CdCl2-type nickel iodide by rev-vdW-DF2 -> calculated bandgap energy 0.15 eV; vs measured: band gap 1.58 eV (7 K, photocurrent spectroscopy)
trigonal bismuth monotelluride (BiTe) in No. 164 by HSE06 hybrid DFT (remark: doubtful: the gap is so narrow that the bands may be crossed or inverted) -> calculated bandgap energy 0.07 eV
hexagonal LaPt3B in No. 191, under biaxial strain of +1.6% in the (0001) plane, other dimensions fixed by r²SCAN+rVV10 -> calculated bandgap energy 0.00 eV
trigonal ZrWAg2S4 in No. 156, at a pressure of 0.5 GPa by DFT-LDA -> calculated bandgap energy 0.00 eV
tetragonal ordered In0.25Sc0.25Al0.5N in No. 111 by DFT-LDA -> calculated bandgap energy 2.51 eV
rhombohedral Li2TiMoO6 in No. 146, under biaxial strain of +3% in the (11-20) plane, other dimensions fixed by GGA-PBE -> calculated bandgap energy 2.68 eV
tetragonal ordered In0.5Al0.5Sb in No. 115 by GW (G0W0@LDA) -> calculated bandgap energy 1.05 eV
monoclinic ordered Sn0.25Ge0.75S0.5Se0.5 in No. 6 by GGA-PBE -> calculated bandgap energy 0.76 eV
antimony selenide (Sb2Se3), 2D sheet by HSE06 hybrid DFT -> calculated bandgap energy 0.99 eV
monoclinic B6AlSb7 in No. 8, uniaxial strain ε = +1.2% along [100] by DFT-LDA -> calculated bandgap energy 0.22 eV
CrTiNbN3 in P-3m1 by HSE06 hybrid DFT -> calculated bandgap energy 0.00 eV
orthorhombic magnesium aluminate (MgAl2O4) in No. 74 by GGA-PBEsol -> calculated bandgap energy 4.65 eV